Formula; Symmetry; Case; Functional; Remark; Result; lab value
TaNbNi₂Al₄; #8; under 10 GPa; DFT (LDA); -; electronic density of states near the Fermi level (within about 0.2 eV) 0.739 states/eV per atom; -
magnesium metasilicate (MgSiO₃); #12; +0.75% strain applied along the [010] axis; DFT-PBE; -; volume 10.4 Å^3/atom; unstrained MgSiO3 (Pbca): volume 10.42 Å³/atom (diffraction)
MgZn₄S₄Se; #160; -0.75% strain applied along the [1-100] axis; DFT (LDA); -; mean lateral strain ε_lat 0.234 %; -
Bi₂Se₂ICl; #31; -; r2SCAN+D3(BJ); -; calculated bandgap energy 1.79 eV; -
orthorhombic sodium tantalate; #62; under 8 GPa; DFT-PBEsol; -; static relative permittivity 74.7; NaTaO3 (Pnma) at ambient pressure: static permittivity 113.8 (polycrystal, microwave measurement at 3.52 GHz)
zinc-blende SiGe; F-43m; +1.5% biaxial strain in the (001) plane; GW (G₀W₀@PBE); -; calculated smallest direct gap 2.003 eV; -
InScO₃; #12; +2% equibiaxial strain in (010); DFT-PBE; -; volume 13.4 Å^3/atom; -
κ-Fe3AlC; Pm-3m; -0.75% uniaxial strain along [001]; PET-OMat-S (machine-learned potential); -; "strain energy Es 0.799 meV per atom; σ (uniaxial, tension positive) -3.261 GPa"; -
gallium telluride (GaTe); -; two-dimensional structure, biaxial strain ε∥ = +0.5%; PBE0@PBE; -; CBM depth below vacuum 2.90 eV; -
boron nitride (BN); #187; -1% equibiaxial strain in (0001); DFT-HSE06; -; calculated smallest direct gap 5.927 eV; BN (hexagonal (h-BN), P63/mmc): smallest direct gap 6.45 eV (film, doped, 300 K, photocurrent excitation spectroscopy)
nickel (Ni); #225; -; EAM (force field); -; "GH 85.31 GPa; isotropic Young's modulus in the Voigt–Reuss–Hill (VRH) scheme 221.1 GPa; C11 244.2 GPa; C12 148.8 GPa; C44 125.9 GPa; Poisson's ratio from the Hill-averaged bulk and shear moduli 0.296"; shear modulus 76 GPa (electroformed), Young's modulus 200 GPa (fcc), C11 250 GPa (298 K), C12 147.3 GPa (fcc), C44 124.7 GPa (fcc), Poisson's ratio 0.3 (fcc)
BaCdBiF; #129; -1% strain applied along the [001] axis; DFT-r2SCAN; -; lowest optical-branch frequency at the BZ center (negative for an imaginary mode) 33.86 cm⁻¹; -
In3Al2As4Sb; R3m; -; DFT-PBE; -; volume 28.4 Å^3/atom; -
CdZn₃Se₄; #25; +2.4% equibiaxial strain in (100); DFT-PBE; -; electron band mass 0.07 m_0; -
SnSi₇; #121; at the lattice parameters of GeSi₇; GFN1-xTB (tight binding); -; "GH 40.75 GPa; isotropic Young's modulus in the Voigt–Reuss–Hill (VRH) scheme 107.6 GPa; C11 138.8 GPa; C12 80.46 GPa; C13 80.48 GPa; C33 139.2 GPa"; -
CrMoC₂; #123; -; DFT-PBEsol; -; "density 7.561 g/cm^3; avg. NN distance rNN 2.098 Å; unit-cell parameter a 3.000 Å; lattice parameter c 4.197 Å; ⟨d⟩ from the Mo site to its 6 NNs 2.114 Å"; -
M'-yttrium tantalate; #13; -; DFT-PBEsol; -; "density 7.630 g/cm^3; avg. NN distance rNN 1.978 Å; unit-cell parameter a 5.105 Å; unit-cell edge length b 5.422 Å; lattice parameter c 5.287 Å; conventional-cell β 96.73 deg"; "a = 5.11, c = 5.292 Å (XRD, on the paper's own axes); YTaO4 (M' monoclinic, P2/c): density 7.55 g/cm³ (lightly doped phosphor)"
AgInOS; P3m1; at 2 GPa; DFT-PBEsol; -; volume 18.7 Å^3/atom; -
BaCaFeNbO₆; #216; -; DFT-PBE; -; "density 5.374 g/cm^3; avg. NN distance rNN 2.167 Å; unit-cell parameter a 8.050 Å; ⟨d⟩ from the Ba site to its 12 NNs 2.846 Å"; -
In₂B₂P₃As; #25; -; PET-MAD-S 1.6 (machine-learned potential); without LO-TO splitting; ω_max(Γ) 648 cm⁻¹; -
Mg4S2SeTe; P3m1; -; DFT-PBE; -; electron band mass 0.23 m_0; -
zinc-blende lead selenide; -; -; DFT-r2SCAN; -; calculated bandgap energy 0.79 eV; PbSe (Fm-3m): band gap 0.27 eV (approximate)
Pb₄Zn₄S₃Te₅; #156; -; DFT-PBEsol; -; volume 31.0 Å^3/atom; -
pyrite cobalt disulfide; -; AFM, alternating (001) planes; DFT-r2SCAN; doubtful: it includes the strain energy of another functional's geometry; energy relative to the ferromagnetically initialized state 162.3 meV per Co atom; -